corundum V2O3, (11-20) biaxial strain, ε = -2%
functional: optB88-vdW
computed band gap Eg: 0.00 eV
measured: unstrained V2O3 (C2/c): band gap 0.6 eV (at an unstated temperature)

SrZn2Cl6 (space group C2/m, #12)
functional: AM05
computed band gap Eg: 4.71 eV

Cr2MoVN4 (space group P3m1, #156)
functional: TM
computed band gap Eg: 0.00 eV

Pd3Ga2 (space group I4/mmm, #139)
functional: HSE06
computed band gap Eg: 0.00 eV

KMgCuS2 (space group P2/c, #13), pressurized to 1.5 GPa
functional: MS0
computed band gap Eg: 2.54 eV

ordered AlCuSTe0.5Se0.5 (space group Cm, #8), at the lattice parameters of Sc2Cu2S2TeSe
functional: DD-RSH-CAM
computed band gap Eg: 1.51 eV

ordered MgSi0.5Ge0.5P0.5Sb1.5 (space group P1, #1)
functional: HSE06
computed band gap Eg: 1.26 eV

Ag5Pb (space group R32, #155)
functional: HSE06
computed band gap Eg: 0.00 eV

Ga2AlN2As (space group P3m1)
functional: HSE06
computed band gap Eg: 0.00 eV

ordered Sc3Al0.5Ga0.5Si2 (space group C2/m, #12)
functional: PBEsol
computed band gap Eg: 0.00 eV

Mg3Y2O6 (space group R3m, #160)
functional: DSH
computed band gap Eg: 5.25 eV

Ir5In (space group P-62m, #189), at the lattice parameters of Pt5In
functional: OFR2
computed band gap Eg: 0.00 eV

LuTlS2 (space group R-3m, #166)
functional: WC
computed band gap Eg: 1.09 eV

Cu2Al2SO3 (space group Pm)
functional: DSH
computed band gap Eg: 1.41 eV

LaCuGa2Al (space group Imm2), on the lattice of LaPtGa2Al
functional: PBEsol
computed band gap Eg: 0.00 eV

KNaS (space group P6_3/mmc, #194)
functional: HSE06
computed band gap Eg: 3.28 eV

RbMgTlF4 (space group I4mm, #107)
functional: optB88-vdW
computed band gap Eg: 4.29 eV

Fr2PdH6 (space group Fm-3m, #225), pressurized to 3 GPa
functional: DD-PBE0
computed band gap Eg: 5.44 eV

Zr3P2O3 (space group Cmcm)
functional: B3PW91
computed band gap Eg: 1.41 eV

WCu (space group P6_3/mmc, #194)
functional: PBEsol
computed band gap Eg: 0.00 eV

Cd2TaAlB8 (space group P6/mmm, #191), at the lattice parameters of Mg2TaAlB8
functional: r2SCAN
computed band gap Eg: 0.00 eV

ordered BeSn0.5Si0.5As2 (space group I-4, #82)
functional: DD-PBE0
computed band gap Eg: 1.16 eV

Rb2LiTcO4 (space group I-4, #82)
functional: r2SCAN-L
computed band gap Eg: 0.65 eV

wurtzite BAs (space group P63mc), at 12 GPa
functional: HSE06
computed band gap Eg: 1.68 eV
measured: BAs (cubic, F-43m) at ambient pressure: band gap 1.81 eV